Simulation summary

Task: estimate the r2SCAN result for Sr2ScO3Cl [P4/nmm] (-3% [110] uniaxial strain).
Answer: lattice constant a 4.029 Å, lattice constant c 14.28 Å, density 4.352 g/cm³, mean distance to the nearest neighbour 2.290 Å, shortest distance from Cl to its first shell of neighbours 3.010 Å and longest distance from Cl to its first shell of neighbours 3.612 Å
Experimentally, unstrained Sr2ScO3Cl (P4/nmm) has a = 4.081, c = 14.111 Å (single crystal, X-ray diffraction).

Task: estimate the HSE06 result for CdHg2ZnS4 [Cm] (-1% uniaxial strain along [100]).
Answer: lattice constant a 13.45 Å, lattice constant b 4.086 Å, lattice constant c 7.117 Å, density 6.087 g/cm³, mean distance to the nearest neighbour 2.449 Å and shortest distance from Cd to its first shell of neighbours 2.519 Å

Q: What does r2SCAN give for Al2PSb [R3m] (ε_biax = +2.4% in the (0001) plane)?
A: The lattice constant a is 4.212 Å, the lattice constant c is 20.05 Å, the density is 3.343 g/cm³, the mean distance to the nearest neighbour is 2.472 Å, the shortest distance from Sb to its first shell of neighbours is 2.623 Å and the longest distance from Sb to its first shell of neighbours is 2.665 Å.

Task: estimate the r2SCAN result for MgHg4STe4 [I-4m2].
Answer: lattice constant a 4.568 Å, lattice constant c 31.73 Å, density 6.867 g/cm³, mean distance to the nearest neighbour 2.757 Å, shortest distance from Hg to its first shell of neighbours 2.636 Å and longest distance from Hg to its first shell of neighbours 2.843 Å

Task: estimate the r2SCAN result for the calcium aluminum oxide Ca2AlO4 [I4/mmm].
Answer: lattice constant a 3.679 Å, lattice constant c 11.82 Å, density 3.551 g/cm³ and mean distance to the nearest neighbour 1.990 Å

Q: What does r2SCAN give for GaAl5N4P2 [P3m1]?
A: The lattice constant a is 3.339 Å, the lattice constant c is 16.52 Å, the density is 3.360 g/cm³, the mean distance to the nearest neighbour is 1.977 Å, the shortest distance from Ga to its first shell of neighbours is 1.979 Å and the longest distance from Ga to its first shell of neighbours is 2.203 Å.

Task: estimate the r2SCAN result for spinel zinc gallium oxide.
Answer: lattice constant a 8.328 Å, density 6.183 g/cm³, mean distance to the nearest neighbour 1.976 Å and mean distance from Ga to its 6 nearest neighbours 1.990 Å
Experimentally, ZnGa2O4 (Fd-3m) has a = 8.331 Å (spinel, single crystal) and a density of 6.17 g/cm³ (spinel, single crystal).

Q: What does r2SCAN give for InAl4P2As3 [R3m]?
A: The lattice constant a is 4.012 Å, the lattice constant c is 49.35 Å, the density is 3.689 g/cm³ and the mean distance to the nearest neighbour is 2.437 Å.